RbLaF4 (Pnma): theory against experiment

### Volume
| source | value | notes |
|---|---|---|
| HSE | 17.02 Å³/atom | calculated |
| r²SCAN | 16.77 Å³/atom | calculated |
| experiment | 16.84 Å³/atom | 295 K, diffraction |